Calculations on Mn2CrTiS6 in R3 with SevenNet-0 (machine-learned potential) (remark: not the ground state) yield a formation energy of -0.80 eV atom⁻¹. Calculations on C6H18Cr2N12 in R-3 (+1.6% axial strain along [1-100] at fixed cross-section) with r2SCAN yield a highest spin magnetic moment among all atomic sites of 2.701 μB. Calculations on IrGe in Pnma (9 GPa) with PBEsol yield a calculated energy gap of 0.00 eV. Measurements on IrGe (Pnma) at ambient pressure find a band gap of 0 eV (a metal, no gap). Calculations on ScTaPd6 in Cmmm with r2SCAN yield a DOS within ~0.4 eV of EF of 0.481 states/eV per atom and a relative energy vs. P4/mmm ordering of 1.575 meV per atom. With r2SCAN, we obtain for Ba2RuPbS6 in P4/mmm a net spin moment of 0.31 μB per atom. Calculations on MgZn3Se4 in P-43m with PET-MAD-S 1.6+D3(BJ) (machine-learned potential) yield a lowest ω_opt(Γ) (< 0 if imaginary) of 72.54 cm⁻¹. With DD-r2SCANH, we obtain for BN in P-6m2 a calculated lowest direct bandgap of 6.895 eV. Measurements on BN (hexagonal (h-BN), P63/mmc) find a smallest direct gap of 6.4 eV (film, 300 K, photocurrent spectroscopy). Calculations on MgIrLi2 in I4/mmm with PET-OMat-S (machine-learned potential) yield a volume per atom of 14.7 Å^3/atom. With LDA, we obtain for Li4HgP2 in R-3m a calculated lowest direct bandgap of 1.359 eV. Calculations on CuMo8 in I4/mmm (+1.5% axial strain along [110] at fixed cross-section) with r2SCAN yield a mean NN distance of 2.691 Å, a shortest Cu–neighbor distance in the first coordination shell of 2.722 Å and a longest Cu bond length in the first coordination shell of 2.742 Å. Calculations on HfTiS3Se in Pm (+0.5% biaxial strain in the (100) plane) with r2SCAN+D3(BJ) yield an elastic strain energy of 0.485 meV per atom and a mean biaxial stress (tension positive) of 0.858 GPa. Calculations on C5H4N2O3Se2 in P-1 with optB86b-vdW yield a calculated lowest direct bandgap of 2.360 eV.